Calculated properties

When orthorhombic Al3 Co1 Cu1 Ru1(010) in Amm2, orthorhombic (6.2 Å film) is calculated with PBE, the work function φ is 4.78 eV.
We ran r2SCAN+rVV10 on an atomically thin sheet of monoclinic Se4 Sn1 V1 in C2/m, monoclinic (2 layers) and found that its magnetic moment per atom is 0.18 μ_B/atom.
We ran r2SCAN+rVV10 on cubic Mn1 Pt1 Sb1(110) in F-43m, cubic (6.6 Å film) and found that its highest spin magnetic moment among all atomic sites is 4.204 μ_B.
We ran WC on trigonal C3 Hf2 Zr1(10-10) in P-3m1, trigonal (11.3 Å film) (remark: doubtful: it includes the strain energy of another functional's geometry) and found that its surface energy per unit area is 4.28 J/m².
When hexagonal P1 Ta1(11-20) in P-6m2, hexagonal (9.9 Å film) is calculated with RPBE (remark: doubtful: it includes the strain energy of another functional's geometry), the surface energy per unit area is 2.43 J/m².
When trigonal Al1 In2 N1 P2 in P3m1, trigonal is calculated with PET-OMat-S (machine-learned potential), the c44 is 30.98 GPa, the Poisson's ratio (Voigt–Reuss–Hill average) is 0.299, the calculated Vickers hardness (empirical relation) is 5.395 GPa, the polycrystalline longitudinal sound velocity is 5.333 km/s, the S-wave velocity of the polycrystalline material is 2.853 km/s and the Debye temperature Θ_D from the average sound velocity is 344.0 K.
In experiments on C1 Li2 O3 (C2/c), the optical gap is 7.5 eV (roughly, between 7.1 and 7.6 eV by the onset's assumed shape, at 295 K, by reflection electron energy loss spectroscopy). We ran r2SCAN on monoclinic C1 Li2 O3 in C2/m, monoclinic and found that its theoretical electronic band gap is 5.13 eV.
When a slab cut parallel to the (111) plane of Cd3 Mg1 (about 10 Å thick, with In for the outermost Cd) is calculated with PBEsol+SOC (remark: doubtful), the work function φ is 3.91 eV.
When a neutral Ga monovacancy (V_Ga) (site 4 of 5) in trigonal Al3 As8 Ga5 in P3m1, trigonal (48-atom cell, from the pure elements) is calculated with r2SCAN, the energy of formation is 3.79 eV.
When a B-for-C substitution (B_C) (next to 1 Nb, 4 Ta and 1 Ti) in orthorhombic C4 Nb1 Ta2 Ti1 in Cmmm, orthorhombic (25% B) is calculated with PBE, the D(E) averaged from about 0.4 eV below to about 0.4 eV above E_F is 0.320 states/eV per atom.
We ran HSE06 on trigonal Ga1 In1 O6 Sc2 in P-3m1, trigonal and found that its theoretical E_g (direct) is 3.759 eV.
We ran MACE-MPA-0 (machine-learned potential) on triclinic C1 Si22 Sn1 in P1, triclinic and found that its incompressibility is 75 GPa.
When orthorhombic B1 Ga1 Mn2(010) in Pmn21, orthorhombic (12.9 Å film) is calculated with SevenNet-l3i5 (machine-learned potential), the surface energy per unit area is 1.09 J/m².
We ran PBEsol on an atomically thin sheet of S6 Se1 Te1 Zr4 and found that its theoretical electronic band gap is 0.25 eV.
When trigonal C1 Ti1 W1(11-20) in P3m1, trigonal (7.5 Å film) is calculated with PET-OMAD-S (machine-learned potential), the surface energy per unit area is 3.57 J/m².
Experiment gives ZrN (Fm-3m) a volume of 11.99 Å³/atom (diffraction). We ran SevenNet-l3i5 (machine-learned potential) on cubic ZrN and found that its cell volume per atom is 12.3 Å³/atom.
We ran HSE06@PBE on a slab cut parallel to the (11-20) plane of Al1 Ga1 N2 (about 8 Å thick) and found that its electron affinity is 3.16 eV.
Measurements on ZnSe0.5Te0.5 (alloy, F-43m) find a band gap of 2.12 eV. We ran PBE0@PBE on rhombohedral Se1 Te1 Zn2 in R3m, rhombohedral and found that its theoretical largest spacing between adjacent energy levels near the Fermi level is 2.254 eV and its theoretical energy gap between occupied and unoccupied states is 2.254 eV.
We ran LAK on P substituting for C (site 5 of 5) in SiC in P3m1 (1 in 20) (remark: doubtful) and found that its total magnetic moment per cell is 0.250 μ_B and its highest spin magnetic moment among all atomic sites is 0.016 μ_B.
When rhombohedral Al1 Ga1 In2 O6 in R3, rhombohedral is calculated with HSE06, the theoretical electronic band gap is 3.98 eV.
We ran HSE06 on the (010) surface of Sc2TiSiO7 in Cm (13.0 Å film) and found that its VBM depth below vacuum is 7.36 eV.
When B2 TiZn(110) in Pm-3m, cubic (10.9 Å film) is calculated with PBEsol, the surface energy per unit area is 2.11 J/m².
When a Ga-for-Ge substitution (Ga_Ge) (site 1 of 2) in monoclinic Ge2 N4 Sn1 in P21/m, monoclinic (1 in 12) is calculated with PBE (remark: doubtful), the total magnetic moment per cell is 0.186 μ_B and the highest spin magnetic moment among all atomic sites is 0.164 μ_B.
Experiment gives Hg1 Te1 (F-43m) a longitudinal speed of sound of 2.76 km/s (298 K) and a Debye temperature of 143 K (zincblende, T → 0 limit, from elastic constants, ultrasonic pulse superposition). We ran PET-MAD-S 1.6 (machine-learned potential) on cubic Hg1 Te1 in F-43m, cubic and found that its polycrystalline longitudinal sound velocity is 2.549 km/s, its S-wave velocity of the polycrystalline material is 1.078 km/s and its Debye temperature Θ_D from the average sound velocity is 110.3 K.
When a neutral Li monovacancy (V_Li) in Heusler LiAg2In in Fm-3m, cubic (32-atom cell, from the pure elements) is calculated with r2SCAN, the energy of formation is 1.46 eV.
We ran r2SCAN on orthorhombic Al1 As1 In1 P1 in Pmm2, orthorhombic and found that its incompressibility is 73 GPa.
We ran PBE on orthorhombic Al1 As2 In2 Sb1(010) in Imm2, orthorhombic (8.6 Å film) and found that its VBM depth below vacuum is 4.55 eV.
When orthorhombic Ge1 O4 Sn1(010) in Cmmm, orthorhombic (10.0 Å film) is calculated with HSE06@PBE, the theoretical E_g (direct) is 2.321 eV.
When NaTl-type LiZn(111) (14.0 Å film) is calculated with PBEsol, the work function φ is 4.07 eV.
When a Pb-for-Li substitution (Pb_Li) in rocksalt LiH (1 in 27) is calculated with PBE0, the theoretical largest spacing between adjacent energy levels near the Fermi level is 2.423 eV and the theoretical energy gap between occupied and unoccupied states is 0.000 eV.
We ran PET-MAD-S 1.6 (machine-learned potential) on the (11-20) surface of In2BAs3 in P3m1 (8.1 Å film) and found that its surface energy per unit area is 0.25 J/m².
We ran PBE on orthorhombic As1 K2 Li1 in Cmcm, orthorhombic and found that its incompressibility is 16 GPa.